B2 TiRu / LAK / cell parameter a 3.105 angstrom; vs experimental value: a = 3.06 Å